WTcCl7 (space group C2/m) by r²SCAN+U+rVV10 => volume 24.7 A^3/atom
ordered Cs0.5Rb0.5PaSe3 (space group Fm-3m) by r²SCAN => volume 33.4 A^3/atom
Cu2 O4 Sc1 (space group I41/a) by r²SCAN => volume 9.9 A^3/atom
Cs1 H1 (space group I4/m) by r²SCAN => volume 39.2 A^3/atom [lab value: Cs1 H1 (Fm-3m): volume = 32.40 Å³/atom (diffraction)]
As1 La3 Sb3 Y2 (space group P63/mcm) by r²SCAN => volume 29.6 A^3/atom
Hf1 Nb1 Ru2 (space group Fm-3m) by GGA-PBE => volume 16.5 A^3/atom
anti-Ruddlesden–Popper Ba4As2O (space group I4/mmm) by r²SCAN+rVV10 => volume 32.5 A^3/atom
ordered K0.5Na0.5YSe2 (space group R-3m) by r²SCAN+rVV10 => volume 26.8 A^3/atom